Task: estimate the SevenNet-l3i5+D3(BJ) (machine-learned potential) result for hexagonal GaP.
Answer: V/N 20 Å^3/atom
In the lab, GaP (F-43m) shows a volume of 20.24 Å³/atom (diffraction).

Q: What does DFT-PBEsol give for Cr1 N5 Ta2 V2 (space group P3m1, no. 156) (uniaxial [0001] strain of +1%, laterally clamped)?
A: The electronic DOS in a window of about ±0.2 eV centered on the Fermi energy is 0.253 states/eV per atom, the strain energy is 2.436 meV per atom and the stress along the uniaxial loading direction (positive for tension) is 8.631 GPa.

Q: What does DFT-PBE give for As2 Mg4 S1 (space group P4/mmm, no. 123)?
A: The electronic DOS in a window of about ±0.2 eV centered on the Fermi energy is 0.411 states/eV per atom.

Q: What does PET-OMat-S+D3(BJ) (machine-learned potential) give for 4H-ZnS (space group P63mc)?
A: The V/N is 19 Å^3/atom.
When ZnS (P63mc) is measured, the volume is 19.81 Å³/atom (4-layer polytype, diffraction).

Task: estimate the DFT (r2SCAN) result for an isolated sheet of Ta1 Te2.
Answer: electronic DOS in a window of about ±0.2 eV centered on the Fermi energy 0.902 states/eV per atom

Task: estimate the DFT (r2SCAN) result for Ag1 Cu1 In2 (space group P4mm, no. 99).
Answer: electronic DOS in a window of about ±0.2 eV centered on the Fermi energy 0.372 states/eV per atom and ⟨v_F⟩ 10.21 10⁵ m/s

Task: estimate the MACE-MPA-0+D3(BJ) (machine-learned potential) result for Be1 Cd2 Hg1 S4 (space group Pmm2, no. 25).
Answer: V/N 22 Å^3/atom

Task: estimate the DFT-PBEsol result for B20 CoSi (space group P213).
Answer: compression modulus 242 GPa
Experiment gives it a bulk modulus of 207 GPa.

Q: What does DFT-PBEsol give for Nb1 O8 W3 (space group Cm, no. 8)?
A: The electronic DOS in a window of about ±0.4 eV centered on the Fermi energy is 0.305 states/eV per atom.

Q: What does PET-OMat-S (machine-learned potential) give for SrBeTiPb2 (space group P4/nmm)?
A: The Hill shear modulus is 21.74 GPa, the aggregate Young's modulus Y (VRH) is 56.98 GPa, the elastic constant C11 is 67.59 GPa, the elastic constant C12 is 48.72 GPa, the elastic constant C13 is 32.97 GPa and the elastic constant C33 is 86.54 GPa.

Q: What does PET-OMat-S (machine-learned potential) give for Cu4 Sc1 Y3 (space group Im-3m, no. 229)?
A: The V/N is 20 Å^3/atom.

Q: What does DFT-PBEsol give for Co1 La1 O3 (space group Imma, no. 74) ((010)-plane biaxial strain: -1.5%)?
A: The V/N is 11 Å^3/atom.
When unstrained Co1 La1 O3 (Pm-3m) is measured, the volume is 11.15 Å³/atom (diffraction).